Computed values

crystal	symmetry	system	functional	remark	result	expt.
trigonal BAl3P2As2	P3m1, #156	-	PET-OMAD-S (machine-learned potential)	-	lowest optical phonon frequency at Γ (imaginary shown as negative) 65.47 cm⁻¹	-
rhombohedral NbHfCN	R3m, #160	-	DFT-PBEsol	-	density of states within about 0.2 eV of the Fermi energy 0.325 states/eV per atom; mean Fermi velocity ⟨vF⟩ 6.804 10⁵ m/s	-
smithsonite (ZnCO3)	R-3c, #167	-	GW (G0W0@PBE)	-	calculated energy band gap 6.24 eV	-
rhombohedral GaAlAsSb	R3m, #160	-	SevenNet-l3i5 (machine-learned potential)	-	cell volume per atom 27.2 A^3/atom	-
cubic KNbCl6	F-43m, #216	+0.8% biaxial strain parallel to (001)	PBE+D3(BJ)	without LO-TO splitting	highest phonon wavenumber at q = 0 (without LO–TO splitting) 361 cm⁻¹	-
ZrTi3Si4	Pm	-	DFT-PBE	-	formation enthalpy -0.79 eV per atom	-
tetragonal TaCo7	P4/mmm, #123	-	PET-OMat-S (machine-learned potential)	-	cell volume per atom 11.5 A^3/atom	-
tetragonal La2ScGaO6	P4/mmm, #123	-	DFT-PBEsol	-	cell volume per atom 12.3 A^3/atom	-
monoclinic Pb2SiSe4	P21/c, #14	+1% axial strain in the [001] direction	DFT-PBE	-	cell volume per atom 31.2 A^3/atom	unstrained Pb2SiSe4 (P21/c): volume = 27.97 Å³/atom (diffraction)
hexagonal WP	P-6m2, #187	under 10 GPa	DFT-r2SCAN	-	density of states within about 0.2 eV of the Fermi energy 0.339 states/eV per atom; mean Fermi velocity ⟨vF⟩ 7.402 10⁵ m/s	-
orthorhombic In2Ga2PBi3	Pmm2, #25	using the In2Al2PBi3 cell parameters	DFT-PBEsol	-	avg. NN distance rNN 2.619 angstrom; average Ga-site bond length (first coordination sphere) 2.401 angstrom	-
orthorhombic ordered Ga0.25Al0.75As	Amm2, #38	-	DFT-PBE	-	cell volume per atom 23.8 A^3/atom	-